First-principles data

orthorhombic NbAgO₃ (Pbcm, no. 57), on the r2SCAN structure
functional: G0W0 and the Bethe-Salpeter equation, for the lowest exciton, which may be dark or indirect
remark: estimated for the indirect exciton, with the direct one at 3.11 eV
calculated optical bandgap (E_g^opt): 3.03 eV
observed: optical gap = 2.8 eV (roughly, at an unstated temperature, by optical absorption, on a polycrystal)

schafarzikite (FeSb₂O₄)
functional: r²SCAN0
lattice parameter along the a axis: 8.645 Å
c-axis length: 5.859 Å
observed: a = 8.609, c = 5.917 Å (tetragonal)

zinc-blende CdS (F-43m)
functional: HSE
formation energy: -0.77 eV atom⁻¹
observed: formation enthalpy = -147.6 kJ/mol (powder, 298 K, oxide melt drop solution calorimetry)

In₂Ba₂Se₅ (Pbca, no. 61), on the r2SCAN+rVV10 structure
functional: HLE17
calculated smallest valence-to-conduction band separation at the same k-point: 1.97 eV

Hg₃Tl₂Se₄ (C2/c, no. 15)
functional: HSE
V/N: 31.2 Å³/atom
observed: volume = 27.26 Å³/atom (293 K, diffraction)

CsLaP4O12 (P21)
functional: LAK
V/N: 16.5 Å³/atom
observed: volume = 16.23 Å³/atom (293 K, diffraction)

CuLa₃GeSe₇ (P6₃, no. 173), on the r2SCAN+rVV10 structure
functional: HSE06 with spin-orbit coupling
calculated smallest valence-to-conduction band separation at the same k-point: 2.11 eV
observed: band gap = 2.0 eV (hexagonal, approximate value)

Co₃O₄ (Fd-3m, no. 227)
functional: r²SCAN+D4
lattice parameter along the a axis: 8.028 Å
observed: a = 8.084 Å (cubic spinel, powder XRD)

monoclinic TaInO₄
functional: HSEsol
lattice parameter along the a axis: 4.807 Å
lattice parameter b: 5.749 Å
c-axis length: 5.126 Å
beta: 91.27 °
observed: a = 4.832 Å (powder XRD, on the paper's own axes)

cubic perovskite IrBaO₃
functional: r²SCAN
V/N: 13.1 Å³/atom
observed: volume = 13.79 Å³/atom (diffraction)

spinel Fe₂MnO₄
functional: B3LYP
magnetic moment: 0.71 μB/atom
observed: saturation moment per atom = 0.657 μB (spinel, approximate)

hexagonal CrH (P63/mmc)
functional: r²SCAN+rVV10
G (polycrystalline average): 103 GPa
E_iso: 226 GPa
orientation-averaged Poisson's ratio: 0.0924
C11: 221 GPa
C12: 10.4 GPa
C13: 40.3 GPa

EuSe₂ (I4/mcm, no. 140)
functional: optB86b-vdW
calculated electronic band gap: 0.00 eV

Magnéli phase V₄O₇
functional: LAK
V/N: 10.3 Å³/atom
observed: volume = 9.82 Å³/atom (diffraction)

Li₂SiO₃ (Cmc2₁, no. 36)
functional: r²SCAN
formation energy: -2.75 eV atom⁻¹
observed: formation enthalpy = -1648.1 kJ/mol, or -2.8469 eV/atom (298 K)

CaC₂ (I4/mmm, no. 139)
functional: r²SCAN-L
lattice parameter along the a axis: 3.842 Å
c-axis length: 6.358 Å
observed: a = 3.88, c = 6.37 Å (CaC2 I, tI6)

BaB₆ (Pm-3m, no. 221)
functional: HSE06+D3
calculated smallest valence-to-conduction band separation at the same k-point: 0.31 eV

CuRb₂Cl₄ (Cmce, no. 64)
functional: HSEsol
V/N: 27.9 Å³/atom
observed: volume = 28.70 Å³/atom (diffraction)

WAg₂O₄ (Pnn2, no. 34)
functional: r²SCAN+D3
V/N: 13.2 Å³/atom

UB₄ (P4/mbm, no. 127)
functional: vdW-DF2
U spin moment: 1.61 Bohr magnetons

alpha-SnS
functional: GGA-PBE
formation energy: -0.46 eV atom⁻¹
observed: formation enthalpy = -100 kJ/mol (298 K)

K₃B₆O₁₀Br (R3m, no. 160)
functional: PBE0
calculated smallest valence-to-conduction band separation at the same k-point: 7.39 eV

2H-MoSe₂ (P6₃/mmc, no. 194)
functional: rev-vdW-DF2
bulk modulus B: 49 GPa
observed: bulk modulus = 45.7 GPa (2H, high-pressure X-ray diffraction)

stannite SnCoCu₂S₄
functional: GGA-PBE
V/N: 19.6 Å³/atom
observed: volume = 19.63 Å³/atom (diffraction)

orthorhombic perovskite MnNaF₃
functional: GGA-PBEsol
V/N: 12.6 Å³/atom
observed: volume = 12.76 Å³/atom (diffraction)

rock-salt KCl
functional: HSEsol
highest vibrational frequency at Γ including longitudinal-transverse optical splitting: 210 1/cm
longitudinal optical phonon frequency at the Γ point: 210 1/cm
observed: zone-centre LO phonon = 214 cm⁻¹ (infrared reflectivity oscillator fit)

triclinic WCuO₄ (P-1, no. 2)
functional: HSEsol, Reuss's bound, as under hydrostatic pressure
bulk modulus B: 89 GPa
observed: bulk modulus = 139 GPa

B1 AgCl
functional: r²SCAN+rVV10
C33: 81.2 GPa
C44: 4.6 GPa
C66: 4.6 GPa
observed: C44 = 6.25 GPa (NaCl structure, single crystal, 298 K)

full-Heusler SnHfNi₂ (Fm-3m, no. 225)
functional: vdW-DF2
formation energy: -0.33 eV atom⁻¹

Ir2S3 (Pbcn)
functional: BEEF-vdW
lattice parameter along the a axis: 8.572 Å
lattice parameter b: 6.082 Å
c-axis length: 6.220 Å

ferroelectric NbLiO₃ (R3c, no. 161)
functional: revPBE
V/N: 11.2 Å³/atom
observed: volume = 10.61 Å³/atom (293 K, diffraction)

BiVO2(SeO3)2 (P21/c)
functional: AM05
V/N: 14.1 Å³/atom
observed: volume = 13.71 Å³/atom (293 K, diffraction)